Computed values

crystal  symmetry  system  experimental value  method  remark  result
calcium dioxide (CaO2)  Pna2_1  (001)-plane biaxial strain: -3%, cell clamped out of plane  -  DFT (PBEsol)  -  static dielectric constant 8.7
Zr3N2  R-3m  external pressure of 3 GPa  -  r2SCAN meta-GGA  doubtful: the average over energy may be far from the value at the Fermi level itself, and can even change the other way  density of states within about 0.2 eV of the Fermi level 0.425 states/eV per atom
Ir2LaB2N  Fmmm  -  -  HISS  -  density of states within about 0.4 eV of the Fermi level 0.100 states/eV per atom
La2ZnAl3  R-3m  on the lattice of Sc2ZnAl3  -  r2SCAN meta-GGA  -  lowest optical phonon at the zone centre (negative if imaginary) 132.5 cm⁻¹
AgLiCl2  I-42d  -  -  HSE06 hybrid DFT  -  calculated smallest direct gap 4.120 eV
MgZn3O4  I-42m  -0.5% uniaxial strain along [100]  MgZn3O4 (alloy, P63mc): band gap 3.83 eV (film, optical absorption)  evGW@r2SCAN  -  calculated smallest direct gap 4.143 eV
SnAuY  P6_3mc  -  -  r2SCAN meta-GGA  -  density of states within about 0.2 eV of the Fermi level 0.177 states/eV per atom
NiCuAl2  P-6m2  -  -  DFT (PBEsol)  -  lowest optical phonon at the zone centre (negative if imaginary) 116.4 cm⁻¹; resistivity from phonons at 300 K (in the basal plane) 11.43 μΩ cm; resistivity from phonons at 300 K (along c) 5.290 μΩ cm; electron-phonon coupling constant λ 0.269; electrons' mean free path at 300 K 14.52 nm
HfPdAgAl  F-43m  at 5 GPa  -  DFT (PBEsol)  -  lowest optical phonon at the zone centre (negative if imaginary) 109.2 cm⁻¹
Sn3P4  P-43m  -  -  PET-OMAD-S (machine-learned potential)  -  lowest optical phonon at the zone centre (negative if imaginary) 68.57 cm⁻¹
α-diplatinum silicide  -  -  -  DFT (PBEsol)  -  density of states within about 0.2 eV of the Fermi level 0.250 states/eV per atom; mean Fermi velocity 10.52 10⁵ m/s; Drude plasma energy (mean over directions) 7.220 eV; Drude plasma energy (in the basal plane) 6.024 eV; Drude plasma energy (along c) 9.154 eV; resistivity times mean free path, ρλ (mean over directions) 10.92 10⁻¹⁶ Ω m²
NbW2CN2  Cm  -  -  HSE06 hybrid DFT  -  formation energy -0.56 eV/atom
AlGa3N4  R3m  uniaxially strained by +1.6% along [11-20]  AlGa3N4 (alloy, P63mc): band gap 3.95 eV (film, 106 nm, 300 K, spectroscopic ellipsometry)  r2SCAN meta-GGA  -  calculated smallest direct gap 2.512 eV
LiTaRuGe  F-43m  on the lattice of LiTaRuSn  -  HSE06 hybrid DFT  -  calculated band gap 1.34 eV
Ag3Zr2Ge  Pmm2  -  -  DFT (PBEsol)  -  formation energy -0.25 eV/atom
Co2SrSi2  I4/mmm  using the SrCo2Ge2 cell parameters  -  r2SCAN meta-GGA  -  density of states within about 0.2 eV of the Fermi level 0.495 states/eV per atom
AgGa3As2Te2  P-4m2  -  -  PET-MAD-S 1.6 (machine-learned potential)  -  bulk modulus 53 GPa
NaLiSnO3  C2  -  -  HISS  doubtful: it includes the strain energy of another functional's geometry  energy of mixing from Na2SnO3 and Li2SnO3 in the C2/c structure 44.80 meV/atom
NbP2  C2/m  +3.6% uniaxial strain along [010], other dimensions held  -  r2SCAN meta-GGA  without LO-TO splitting  highest zone-center phonon 433 cm-1
zinc-blende MgSe  F-43m  -0.75% biaxial strain in the (110) plane  unstrained MgSe (zinc blende, F-43m): band gap 4.05 eV (300 K)  WC  -  calculated band gap 2.49 eV
Ca2BiBr  R-3m  +2% uniaxial strain along [0001]  -  r2SCAN meta-GGA  without LO-TO splitting  highest zone-center phonon 201 cm-1
V7Ge  Pm-3  -  -  PET-OMat-S (machine-learned potential)  -  lowest optical phonon at the zone centre (negative if imaginary) 144.2 cm⁻¹
ZrK2TeO6  Fm-3m  -  -  LDA+U  -  bulk modulus 177 GPa
BiLaCs2S4  P2/m  -  -  DFT (PBEsol)  -  volume 30.6 Å³/atom
zinc-blende indium(III) nitride  -  -  band gap 0.61 eV (zincblende, direct)  HSEsol  -  calculated smallest direct gap 0.410 eV
ZnHgCd2Se3S  Pmm2  (001)-plane biaxial strain: +2.4%, cell clamped out of plane  -  M06-SX  -  calculated smallest direct gap 1.191 eV
In3Pd2NiCa6  Cmmm  -  -  HSE06 hybrid DFT  -  density of states within about 0.4 eV of the Fermi level 0.433 states/eV per atom; highest zone-centre vibration of the computed cell 207.9 cm⁻¹; energy of mixing from Ca2PdIn and Ca2NiIn in the P4/mmm structure 2.854 meV/atom
WMo2B6  R-3m  -  -  rSCAN  -  density of states within about 0.2 eV of the Fermi level 0.338 states/eV per atom
chalcopyrite silver gallium diselenide  -  -  band gap 1.79 eV  B3PW91  -  calculated band gap 1.62 eV
Al3GaAs3Sb  R3m  -  -  DFT (PBEsol)  -  lowest optical phonon at the zone centre (negative if imaginary) 70.98 cm⁻¹; mean lattice thermal conductivity at 300 K 31.82 W/(m K); lattice thermal conductivity across the c axis at 300 K 30.85 W/(m K); lattice thermal conductivity along the c axis at 300 K 33.75 W/(m K); mean lattice thermal conductivity at 300 K with a single isotope of each element 32.20 W/(m K)
MgSr5  P4/mmm  using the Ca5Mg cell parameters  -  DFT (PBEsol)  -  density of states within about 0.2 eV of the Fermi level 1.169 states/eV per atom; Drude plasma energy (mean over directions) 2.072 eV; Drude plasma energy (in the basal plane) 2.341 eV; Drude plasma energy (along c) 1.386 eV; resistivity times mean free path, ρλ (mean over directions) 34.12 10⁻¹⁶ Ω m²; resistivity times mean free path, ρλ (in the basal plane) 28.52 10⁻¹⁶ Ω m²
Mg4BaGe3  P4/mmm  -  -  HSE06 hybrid DFT  -  calculated band gap 0.00 eV